| crystal | symmetry | system | method | remark | average volume per atom [A^3/atom] | expt. |
|---|---|---|---|---|---|---|
| Ca2NbSnO6 | P4/mmm | - | SevenNet-0 (machine-learned potential) | - | 13.5 | - |
| W3ReS5Se3 | P3m1, #156 | - | GFN1-xTB (tight binding) | doubtful: it relaxed to a cell whose proportions differ from the given one's by over 8% | 17.8 | - |
| InAl3PAs3 | Pm, #6 | - | DFT-PBEsol | - | 23.4 | - |
| SrPbTi2O6 | Pmm2, #25 | -1.5% biaxial strain in the (010) plane | DFT-PBEsol | - | 11.9 | - |
| HfNbO4 | P-4m2, #115 | +2.4% uniaxial strain along [001] | PET-OMAD-S (machine-learned potential) | - | 10.7 | - |
| CrVO4-type PVO4 | Cmcm | -3.6% uniaxial strain along [100] | DFT-PBE | not the ground state | 11.0 | unstrained PVO4 (Cmcm): volume 10.65 Å³/atom (diffraction) |
| MoReTe4 | Cm, #8 | - | r²SCAN+D3(BJ) | - | 25.7 | - |
| TaTe2 | R3m | - | DFT (LDA) | - | 24.9 | TaTe2 (C2/m): volume 26.32 Å³/atom (diffraction) |
| GaAlN2 | Pna21, #33 | - | DFT-PBEsol | - | 10.9 | - |
| PdIr3Ge2Si2 | Pm, #6 | - | SevenNet-l3i5 (machine-learned potential) | - | 15.2 | - |
| KCuZrS3 | Cmcm, #63 | -1% biaxial strain in the (100) plane | CHGNet 0.3.0 (machine-learned potential) | - | 21.8 | - |
| Mg2HgIn2Pb | Pm, #6 | -3% biaxial strain in the (010) plane | MACE-MPA-0 (machine-learned potential) | - | 25.1 | - |